DFT results

When Au2 F8 Mg1 (#12) is calculated with r2SCAN+D3(BJ), the lattice parameter along the a axis is 8.865 Å, the lattice parameter b is 6.447 Å, the length of lattice vector c is 5.371 Å, the crystal density is 6.318 g/cc, the mean nearest-neighbor separation is 1.934 Å and the conventional unit cell angle β is 102.4 degrees.

When 1T-VTe2 is calculated with r2SCAN+D3(BJ), the lattice parameter along the a axis is 3.698 Å, the length of lattice vector c is 6.492 Å, the crystal density is 6.613 g/cc, the mean nearest-neighbor separation is 2.708 Å, the minimum first-shell distance around Te is 2.708 Å and the maximum first-shell Te–neighbour separation r_max is 2.708 Å. Experiment gives it a = 3.689, c = 6.405 Å (CdI2 type).

When PdCuZnAl (P4mm) is calculated with r²SCAN, the lattice parameter along the a axis is 3.002 Å, the length of lattice vector c is 5.943 Å, the crystal density is 8.134 g/cc and the mean nearest-neighbor separation is 2.559 Å.

When Ba2CaScSb2 (P-4m2) is calculated with r²SCAN, the lattice parameter along the a axis is 4.824 Å, the length of lattice vector c is 9.072 Å, the crystal density is 4.744 g/cc and the mean nearest-neighbor separation is 3.298 Å.

When As1 Cd1 Sb1 Sn1 (#24) is calculated with r²SCAN, the lattice parameter along the a axis is 6.320 Å, the lattice parameter b is 6.389 Å, the length of lattice vector c is 12.52 Å, the crystal density is 5.620 g/cc and the mean nearest-neighbor separation is 2.703 Å.

We ran GGA-PBEsol on monoclinic WO3 (P21/c) (+1% uniaxial strain along [010]) (remark: doubtful: the cells may differ in a second way, such as a distortion that only some of them made, so their differences needn't come from the stated change) and found that its lattice parameter along the a axis is 7.433 Å, its length of lattice vector c is 10.74 Å, its minimum first-shell distance around W is 1.770 Å, its maximum first-shell W–neighbour separation r_max is 2.123 Å and its mean strain normal to the load axis is -0.611 %. Experimentally, WO3 (monoclinic, P21/c) has a = 7.297, b = 7.528, c = 7.68 Å (powder, P21/n setting, XRD Rietveld refinement, on the paper's own axes).

We ran r²SCAN on Ni1 Ru2 Y3 (#123) ((110) biaxial strain, ε = -1%) and found that its lattice parameter along the a axis is 3.400 Å, its length of lattice vector c is 9.953 Å, its crystal density is 7.614 g/cc, its mean nearest-neighbor separation is 2.887 Å, its minimum first-shell distance around Y is 2.870 Å and its maximum first-shell Y–neighbour separation r_max is 2.975 Å.

We ran r²SCAN on Al1 Ga1 N2 (#123) and found that its lattice parameter along the a axis is 2.924 Å, its length of lattice vector c is 4.140 Å, its crystal density is 5.851 g/cc, its mean nearest-neighbor separation is 2.068 Å, its minimum first-shell distance around Ga is 2.068 Å and its maximum first-shell Ga–neighbour separation r_max is 2.070 Å.

When Ga1 Hf1 Ru2 (#71) is calculated with r²SCAN, the lattice parameter along the a axis is 4.405 Å, the lattice parameter b is 4.413 Å, the length of lattice vector c is 6.232 Å, the crystal density is 12.34 g/cc, the mean nearest-neighbor separation is 2.697 Å and the mean nearest-neighbour (NN) distance of gallium for a coordination number of 8 is 2.700 Å.

We ran r²SCAN on Au1 Ba2 In3 (#8) (under an applied pressure of 4 GPa) and found that its lattice parameter along the a axis is 11.45 Å, its lattice parameter b is 4.999 Å, its length of lattice vector c is 8.221 Å, its crystal density is 7.935 g/cc, its mean nearest-neighbor separation is 3.038 Å and its minimum first-shell distance around Au is 2.840 Å.

When Cu1 Fe1 N1 (#129) is calculated with r²SCAN, the lattice parameter along the a axis is 2.829 Å, the length of lattice vector c is 7.754 Å, the crystal density is 7.140 g/cc, the mean nearest-neighbor separation is 1.989 Å, the minimum first-shell distance around Fe is 2.001 Å and the maximum first-shell Fe–neighbour separation r_max is 2.224 Å.

When Au1 Cs2 F6 Li1 (#139) is calculated with r²SCAN, the lattice parameter along the a axis is 6.091 Å, the length of lattice vector c is 9.426 Å, the crystal density is 5.543 g/cc, the mean nearest-neighbor separation is 2.133 Å, the minimum first-shell distance around Au is 1.940 Å and the maximum first-shell Au–neighbour separation r_max is 1.940 Å.

When Cu2 Hf1 Rh4 Zr5 (#107) is calculated with r²SCAN, the lattice parameter along the a axis is 4.666 Å, the length of lattice vector c is 19.23 Å, the crystal density is 9.308 g/cc, the mean nearest-neighbor separation is 2.811 Å, the minimum first-shell distance around Cu is 2.784 Å and the maximum first-shell Cu–neighbour separation r_max is 3.299 Å.

When As2 Ba1 Cu1 (#63) ((001) biaxial strain, ε = -1%) is calculated with r²SCAN, the lattice parameter along the a axis is 4.663 Å, the lattice parameter b is 16.88 Å, the length of lattice vector c is 4.585 Å, the crystal density is 6.455 g/cc, the mean nearest-neighbor separation is 2.732 Å and the minimum first-shell distance around Cu is 2.529 Å.

We ran r²SCAN on orthorhombic CsPbBr3 (Pnma) (+1.2% uniaxial strain along [100]) and found that its lattice parameter along the a axis is 9.970 Å, its lattice parameter b is 4.593 Å, its length of lattice vector c is 16.88 Å, its crystal density is 4.983 g/cc, its mean nearest-neighbor separation is 3.118 Å and its minimum first-shell distance around Pb is 2.865 Å. As measured, CsPbBr3 (perovskite, Pnma) has a = 5.874 Å (on the paper's own axes). As measured, unstrained CsPbBr3 (orthorhombic, Pnma) has a density of 4.86 g/cm³.

When Hf2ZrTiN4 (Pmmm) is calculated with r²SCAN, the lattice parameter along the a axis is 3.166 Å, the lattice parameter b is 4.487 Å, the length of lattice vector c is 6.330 Å, the crystal density is 10.20 g/cc and the mean nearest-neighbor separation is 2.212 Å.

We ran r2SCAN+D3(BJ) on GeTe2 (P21/c) (at 6 GPa) and found that its lattice parameter along the a axis is 6.440 Å, its lattice parameter b is 7.878 Å, its length of lattice vector c is 6.652 Å, its crystal density is 6.737 g/cc, its mean nearest-neighbor separation is 2.587 Å and its minimum first-shell distance around Ge is 2.581 Å.

When As1 Ga1 In2 P2 (#156) is calculated with r²SCAN, the lattice parameter along the a axis is 4.116 Å, the length of lattice vector c is 10.14 Å, the crystal density is 4.871 g/cc and the mean nearest-neighbor separation is 2.497 Å.

We ran r2SCAN+D3(BJ) on Hf2 Pt1 Se8 Sn1 (#10) (ε_[100] = -2.4%, uniaxial) and found that its lattice parameter along the a axis is 6.310 Å, its lattice parameter b is 3.771 Å, its length of lattice vector c is 12.41 Å, its crystal density is 7.329 g/cc, its mean nearest-neighbor separation is 2.619 Å and its minimum first-shell distance around Se is 2.544 Å.

When F14 Nb1 Sr2 Ta1 (#6) ((001) biaxial strain, ε = -0.75%) is calculated with r²SCAN, the lattice parameter along the a axis is 4.836 Å, the lattice parameter b is 7.162 Å, the length of lattice vector c is 6.763 Å, the crystal density is 5.085 g/cc, the mean nearest-neighbor separation is 2.012 Å and the minimum first-shell distance around Ta is 1.913 Å.

When Se2 Sn1 Ta1 (#187) (ε_[1-100] = -1.5%, uniaxial) is calculated with r²SCAN, the lattice parameter along the a axis is 3.403 Å, the length of lattice vector c is 9.254 Å, the crystal density is 8.108 g/cc, the mean nearest-neighbor separation is 2.671 Å, the minimum first-shell distance around Ta is 2.575 Å and the maximum first-shell Ta–neighbour separation r_max is 2.588 Å.

We ran r²SCAN on As2 Mg2 Sr1 (#164) and found that its lattice parameter along the a axis is 4.411 Å, its length of lattice vector c is 7.419 Å, its crystal density is 3.800 g/cc, its mean nearest-neighbor separation is 2.779 Å and its mean nearest-neighbour (NN) distance of arsenic for a coordination number of 4 is 2.680 Å.

We ran r²SCAN on Hf2TiN2 (R-3m) and found that its lattice parameter along the a axis is 3.149 Å, its length of lattice vector c is 22.67 Å, its crystal density is 11.08 g/cc, its mean nearest-neighbor separation is 2.199 Å, its minimum first-shell distance around Ti is 2.177 Å and its maximum first-shell Ti–neighbour separation r_max is 2.177 Å.

We ran r²SCAN on Hf3 Mo1 Si2 (#10) and found that its lattice parameter along the a axis is 4.405 Å, its lattice parameter b is 3.653 Å, its length of lattice vector c is 6.853 Å, its crystal density is 10.93 g/cc, its mean nearest-neighbor separation is 2.789 Å and its mean nearest-neighbour (NN) distance of molybdenum for a coordination number of 12 is 2.911 Å.